Calculated properties

hexagonal ordered Ta0.5Nb0.5N [#187], +4.5% [11-20] uniaxial strain, lateral dimensions fixed | DFT (PBE) | N(E) within ~0.2 eV of EF 0.077 states/eV per atom | strain energy Es 37.27 meV per atom | axial stress under uniaxial loading (tensile positive) 23.20 GPa
cubic perovskite CaHfO3 [Pm-3m], at 6 GPa | GW (G0W0@LDA) | theoretical Eg 5.48 eV
orthorhombic Ag2BaTe4Zr [#35], +3% [100] uniaxial strain, lateral dimensions fixed | DFT (PBE) (remark: without LO-TO splitting) | highest-frequency Γ mode without LO–TO splitting 227 cm-1
orthorhombic AgAlSTe [#25] | DFT (PBEsol) | frequency of the lowest Γ-point optical mode (negative values denote imaginary frequencies) -97.67 cm-1
rhombohedral GeMgN2 [#160], biaxial ε∥ = -0.8%, (0001) plane | DFT (PBEsol) | atomic volume 11.8 Å³/atom
rhombohedral BiFeO3 | DFT (r2SCAN) | magnetic moment per atom 0.00 Bohr magnetons per atom; vs lab value: BiFeO3 (perovskite): saturation moment per atom = 0.01 μB (in a saturating field, 5 K, weak ferromagnetism of canted antiferromagnet, epitaxial film, SQUID magnetometry)
cubic Ta2Zr [#227] | DFT (PBEsol) | frequency of the lowest Γ-point optical mode (negative values denote imaginary frequencies) 50.54 cm-1
tetragonal AlC2ScZn [#115], at 8 gigapascals | DFT (PBEsol) | volumetric change -5.545 %
SnPbSeTe [Pm] | r2SCAN+rVV10 | average Pb-site bond length (3 nearest neighbors) 3.075 Å
tetragonal Al3CoNiRu [#99] | DFT (PBEsol) (remark: doubtful: it includes the strain energy of another functional's geometry) | formation energy -0.62 eV atom⁻¹
monoclinic PdSi4Ti2Zr [#6], biaxial ε∥ = +1%, (010) plane | DFT (PBEsol) | theoretical Eg 0.00 eV
monoclinic AgLiP2S6 [#5], biaxial ε∥ = -1.5%, (010) plane | GLLB-SC (remark: doubtful) | harmonic mean of the directional hole effective masses 1.002 m₀
monoclinic Cr2FeKO8 [#12], biaxial ε∥ = -1%, (001) plane | SevenNet-l3i5 (machine-learned potential) | atomic volume 16.1 Å³/atom
monoclinic CHfNZr [#8], +1.6% [100] uniaxial strain | PET-OMAD-S (machine-learned potential) | atomic volume 12.1 Å³/atom
monoclinic CdHgS4Zn2 [#8], -3.6% (010) biaxial strain, out-of-plane dimension fixed | DFT (r2SCAN) | avg. NN distance rNN 2.327 Å | shortest Hg–neighbor distance in the first coordination shell 2.449 Å | longest Hg bond length in the first coordination shell 2.497 Å
wurtzite BeTe [P63mc], -2.4% biaxial strain in the (0001) plane | DFT (PBE) | ε(0) 8.3
monoclinic Al2InNi [#10] | DFT (PBE) (remark: doubtful) | N(E) within ~0.2 eV of EF 0.288 states/eV per atom
orthorhombic O9TeW2 [#65], strained +1.5% in shear between [100] and [001] | DFT (PBE) (remark: doubtful) | electron band mass 0.26 m₀
monoclinic CsMnO7V2 [#13] | DFT (r2SCAN) | magnetic moment per atom 0.36 Bohr magnetons per atom
zinc-blende Si0.5Ge0.5, biaxial ε∥ = -1%, (001) plane | DFT (PBE) | atomic volume 21.7 Å³/atom
zinc-blende BrLi | vdW-DF2 | formation energy -1.94 eV atom⁻¹; vs lab value: BrLi (Fm-3m): formation enthalpy = -83.7 kcal/mol (single crystal, 298 K)
orthorhombic Li3PS3Se [#38] | MACE-MPA-0+D3(BJ) (machine-learned potential) | bulk elastic modulus 35 GPa
zinc-blende ClCu [#216] | PBE+D3(BJ) | ΔE (vs. I41/amd phase) -11.32 meV per atom
trigonal Cd4SeTe7Zn4 [#156] | Stillinger-Weber (force field) | bulk elastic modulus 51 GPa
Ni4AgAuSn2 [R3m] | DFT (r2SCAN) | N(E) within ~0.2 eV of EF 0.554 states/eV per atom
tetragonal NbO8Zr3 [#115], biaxial ε∥ = -3%, (001) plane | DFT (PBE) (remark: doubtful) | N(E) within ~0.4 eV of EF 0.272 states/eV per atom
VReS2Te2 [P-6m2], +0.75% biaxial strain in the (0001) plane | PBE+D3(BJ) | a 3.281 Å | unit-cell edge length c 12.19 Å | ρ 8.129 g/cm³ | avg. NN distance rNN 2.539 Å | shortest Te–neighbor distance in the first coordination shell 2.705 Å | longest Te bond length in the first coordination shell 2.705 Å
cubic Ni4O8PbTi [#216], keeping the Ni4TiGeO8 lattice | DFT (PBEsol) | avg. NN distance rNN 1.906 Å | average Pb-site bond length (4 nearest neighbors) 2.045 Å
tetragonal Ge2Ta [#139], at 3 gigapascals | DFT (PBEsol) | a 3.340 Å | unit-cell edge length c 8.408 Å | ρ 11.55 g/cm³ | avg. NN distance rNN 2.737 Å | average Ta-site bond length (10 nearest neighbors) 2.754 Å; vs lab value: Ge2Ta (CrSi2 type, P6222) at ambient pressure: density = 11.392 g/cm³ (X-ray density)
monoclinic Li2O2Pd [#15] | DFT-LDA (remark: doubtful: it includes the strain energy of another functional's geometry) | energy relative to the Immm ordering 308.2 meV per atom
cubic MgO4S [#216], at 1.5 gigapascals | DFT (PBEsol) | atomic volume 19.6 Å³/atom; vs lab value: MgO4S (Pnma) at ambient pressure: volume = 11.30 Å³/atom (4 K, diffraction)
NiFe [P-6m2] | DFT (PBEsol) | magnetic moment per atom 1.56 Bohr magnetons per atom; vs lab value: Fe0.5Ni0.5 (alloy, Fm-3m): saturation moment per atom = 1.69 μB (experimental value quoted from Swartzendruber et al.)